First-principles data

Formula  Space group  Case  Functional  Calculated band gap [eV]  expt.
Al2GaYN4  No. 111  under +5.4% shear between [110] and [001]  GW (G0W0 from PBE)  2.87  -
SnSi3  P3m1  +1.6% biaxial strain in the (0001) plane  HSE06  0.37  -
ordered Mg0.25Cd0.125Zn0.625O  No. 160  biaxially strained by -0.75% in the (0001) plane  PBEsol  0.27  -
ordered In0.5Ga0.5AlO3  No. 8  -3% strain applied along the [100] axis  HSE06@PBE  4.37  -
SnCdO3  No. 155  -  vdW-DF-cx  0.44  SnCdO3 (Pnma): band gap 3.0 eV (powder)
Mn3LiNaO6  No. 5  -  HSEsol  2.12  -
half-Heusler TiCoSb  F-43m  at 6 GPa  r2SCAN  1.25  -
CrO3  No. 40  +0.75% strain applied along the [001] axis  PBEsol  1.95  unstrained CrO3 (Ama2): optical gap 2.0 eV (crystalline)
TaBiYKO6  No. 99  fixed KLaBiTaO6 cell  PBE  1.71  -
ordered Cd0.5Zn0.5Se  No. 115  -  HSE06@PBE  1.65  Cd0.5Zn0.5Se (alloy, F-43m): band gap 2.1 eV (experimental value quoted from Adachi's 2009 compilation)
Cr2Nb2CN  No. 99  +3% strain along the [100] axis, no transverse cell relaxation  PBEsol  0.00  -
PtPdCd2  C2/m  -  PBEsol  0.00  -